We ran PBEsol on h-ScN (space group P63/mmc) and found that its θ<sub>D</sub> from elastic constants is 615.6 K. In the lab, ScN (Fm-3m) shows a Debye temperature of 721 K.
When Sc3In2N5 (space group I4/mmm) (+1.5% biaxial strain in the (001) plane, other dimensions held) is calculated with RPBE, the computed bandgap energy is 0.50 eV.
When ordered In<sub>0.25</sub>Sc<sub>0.25</sub>Al<sub>0.5</sub>N (space group P3m1) is calculated with PET-MAD-S 1.6 (machine-learned potential), the compression modulus is 168 GPa.
We ran PBEsol on Pb<sub>2</sub>ZrNbO<sub>6</sub> (space group P4/mmm) (+3% strain applied along the [110] axis) and found that its mean atomic volume is 13.8 Å3/atom.
We ran HSE06@PBE on ordered ZnS<sub>0.8</sub>Se<sub>0.2</sub> (space group Imm2) and found that its computed smallest direct gap is 2.907 eV.
We ran PBE on BaRh<sub>2</sub>B<sub>2</sub> (space group I4/mmm) and found that its DOS within ~0.2 eV of E<sub>F</sub> is 0.250 states/eV per atom, its ħω_p (directional average) is 2.930 eV, its in-plane Drude plasma frequency is 3.206 eV, its Drude plasma energy ħω_p along the c axis is 2.282 eV, its ⟨ρλ⟩ (orientational average) is 30.63 10⁻¹⁶ Ω m² and its in-plane ρλ product is 26.07 10⁻¹⁶ Ω m².
When MnNbP2 (space group P-3m1) (at 1.5 GPa) is calculated with AM05, the DOS within ~0.2 eV of E<sub>F</sub> is 0.559 states/eV per atom, the average Fermi velocity is 3.256 10⁵ m/s, the spin polarization P close to the Fermi level is -2.82 % and the highest spin magnetic moment among all atomic sites is 1.679 Bohr magnetons.
We ran PET-OMAD-S (machine-learned potential) on ordered HgSe<sub>0.5</sub>Te<sub>0.5</sub> (space group P3m1) (+1.2% strain applied along the [11-20] axis) and found that its mean atomic volume is 31.8 Å3/atom.
We ran r2SCAN on Sn<sub>2</sub>LaNbO<sub>6</sub> (space group Fm-3m) (remark: doubtful: it includes the strain energy of another functional's geometry) and found that its ΔH<sub>f</sub> is -2.07 eV per atom.
When SiO<sub>2</sub> (space group I4<sub>1</sub>/amd) is calculated with PBE, the structural energy difference relative to the P213 form is 237.5 meV per atom.
When SrMgNi<sub>4</sub>O<sub>8</sub> (space group I-4m2) (spin-unpolarized) is calculated with PBEsol+U (remark: doubtful: it includes the strain energy of another functional's geometry), the E − E(FM start) is 524.5 meV per Ni atom.
We ran HSE06 on BaSr2Pb3O9 (space group P-3m1) (on the lattice of BaSr2Ti3O9) and found that its computed bandgap energy is 1.34 eV.
We ran HSEsol on TiO<sub>2</sub> (space group P6<sub>2</sub>22) and found that its computed bandgap energy is 5.01 eV. Experiment gives TiO2 (phase not stated) a band gap of 3.2 eV.
When Ag6InSn (space group P4/mmm) is calculated with PET-OMat-S (machine-learned potential), the elastic stiffness constant C<sub>44</sub> is 23.39 GPa.
We ran PET-OMat-S (machine-learned potential) on Ni2Ge (space group P63/mmc) (at 6 GPa) and found that its mean atomic volume is 11.5 Å3/atom.
When a sheet of CrSe<sub>2</sub> (uniaxial strain of +2% in the sheet plane, transverse to the shortest primitive vector) is calculated with r2SCAN, the DOS within ~0.2 eV of E<sub>F</sub> is 0.600 states/eV per atom, the spin polarization P close to the Fermi level is 72.99 %, the highest spin magnetic moment among all atomic sites is 2.654 Bohr magnetons, the strain energy E<sub>s</sub> is 2.357 meV per atom and the σ<sub>2D</sub> (uniaxial, tensile positive) is 0.991 N/m.
When ordered In<sub>1.5</sub>Ga<sub>0.5</sub>S<sub>3</sub> (space group R3) is calculated with MS2, the m<sub>e</sub>* is 0.08 m₀.
When Na6CS (space group Pmmm) is calculated with PBE+D3 (remark: doubtful: it includes the strain energy of another functional's geometry), the ΔH<sub>f</sub> is 0.10 eV per atom.
When MnFePd3Ni3 (space group Amm2) is calculated with PBEsol, the longest Ni bond length in the first coordination shell is 2.663 Å.
When Li<sub>2</sub>SO<sub>4</sub> (space group Fddd) is calculated with PBEsol, the D<sub>calc</sub> is 2.609 g/cm^3, the mean nearest-neighbor separation is 1.631 Å, the lattice constant a is 5.585 Å, the unit-cell parameter b is 9.231 Å, the length of lattice vector c is 10.86 Å and the average Li-site bond length (6 nearest neighbors) is 2.190 Å. When Li2SO4 (P21/c) is measured, the density is 2.22 g/cm³ (298 K).
When Mn<sub>3</sub>NiN (space group P-4m2) ((001) biaxial strain, ε = -2.4%) is calculated with PBEsol, the net magnetization is 0.00 μB per atom.
When In<sub>2</sub>GeSiO<sub>7</sub> (space group C2/m) (C2/m ordered phase, 0% dissimilar pairs) is calculated with r2SCAN, the D<sub>calc</sub> is 5.334 g/cm^3, the mean nearest-neighbor separation is 1.763 Å, the lattice constant a is 10.48 Å, the unit-cell parameter b is 8.740 Å, the length of lattice vector c is 6.689 Å and the β (conventional cell) is 116.0 degrees.
We ran PBEsol on Ca<sub>2</sub>IrO<sub>4</sub> (space group Cmce) and found that its DOS within ~0.4 eV of E<sub>F</sub> is 0.481 states/eV per atom.
When TaWO<sub>4</sub> (space group Cmmm) is calculated with r2SCAN, the ΔH<sub>f</sub> is -2.39 eV per atom.
We ran MACE-MPA-0 (machine-learned potential) on vacancy-ordered double perovskite K<sub>2</sub>TiCl<sub>6</sub> and found that its mean atomic volume is 28.9 Å3/atom. When K2TiCl6 (Fm-3m) is measured, the volume is 26.08 Å³/atom (diffraction).
When cristobalite-type BPO<sub>4</sub> ((001) biaxial strain, ε = -1.6%) is calculated with PBEsol, the m<sub>e</sub>* is 0.57 m₀.
When Ti2Pt2GeSi (space group R3m) is calculated with MACE-MPA-0 (machine-learned potential), the elastic stiffness constant C<sub>44</sub> is 53.67 GPa.
When a sheet of SnGeS2 (on the lattice of SnGeSe2) is calculated with HSEsol (remark: doubtful), the VBM depth below vacuum is 5.91 eV.
We ran PBEsol on Ba<sub>2</sub>ZrPbO<sub>6</sub> (space group P4/mmm) (+3% strain along [001], no Poisson relaxation) and found that its strain energy E<sub>s</sub> is 9.824 meV per atom and its stress along the uniaxial loading direction (positive for tension) is 6.960 GPa.
When GeBi<sub>2</sub>S<sub>2</sub>Te<sub>2</sub> (space group Cm) is calculated with MACE-MPA-0 (machine-learned potential), the minimum optical phonon frequency ω<sub>min</sub> at the Γ point (imaginary modes negative) is -130.9 cm-1.
When ordered BaZr<sub>0.5</sub>Ti<sub>0.5</sub>O<sub>3</sub> (space group P4/mmm) is calculated with LDA, the mean atomic volume is 13.3 Å3/atom.
We ran GLLB-SC on TiSi<sub>3</sub>O<sub>8</sub> (space group P3m1) and found that its harmonic average of the effective mass of holes over crystal directions is 1.763 m₀.